First-principles data

PBE gives the CoFe (010) surface (Imma) (4.0 Å thick layer) a work function of 3.55 eV. PBEsol gives the K2RhF6 (10-10) surface (P-3m1) (14.8 Å thick layer) a work function of 5.27 eV. PBE predicts that the (100) surface of NiSb2 (Pnnm) (10.4 Å film) has a work function of 4.40 eV. PBE predicts that the CoPtAl2 (110) surface (P4/mmm) (4.2 Å thick layer) has a work function of 4.92 eV. AM05 gives the Pt2GeSi (010) surface (Pmc21) (18.1 Å thick layer) a work function of 4.59 eV. PBE gives the (100) surface of Ni2InSb (Pmn21) (7.6 Å film) a work function of 4.40 eV. r2SCAN predicts that the (0001) surface of WSiGe (P3212) (8.9 Å film) has a work function of 4.32 eV. PBEsol predicts that the NiSi (010) surface (Pmmn) (13.1 Å thick layer) has a work function of 4.90 eV. In the lab, NiSi (Pnma) shows a work function of 4.82 eV. PBEsol predicts that the PtSn4 (001) surface (Ccce) (12.8 Å thick layer) has a work function of 4.30 eV. Experimentally, PtSn4 (orthorhombic PtSn4, Ccce) has a work function of 4.7 eV (film, (010) face, photoemission secondary electron cut-off). r2SCAN+rVV10 gives the Cu3Ni (111) surface (Pm-3m) (6.1 Å thick layer) a work function of 5.04 eV. PBEsol gives the (111) surface of fluorite-type Al2Cu (Fm-3m) (6.6 Å film) a work function of 4.34 eV. WC predicts that the PdZnAl4 (100) surface (I422) (6.2 Å thick layer) has a work function of 4.24 eV. r2SCAN predicts that a (110) film of AuInSn2 (about 7 Å thick (on the ordered crystal's own axes)) has a work function of 4.21 eV. AM05 predicts that the La2Bi (100) surface (I4/mmm) (4.6 Å thick layer) has a work function of 2.05 eV. r2SCAN predicts that the α-Al (111) surface (16.3 Å thick layer) has a work function of 4.08 eV. As measured, it has a work function of 4.23 eV (single crystal, (111) face, photoelectric threshold). LDA gives the (001) surface of tetragonal WSi2 (I4/mmm) (15.7 Å film) a work function of 4.68 eV. Experimentally, WSi2 (I4/mmm) has a work function of 4.62 eV.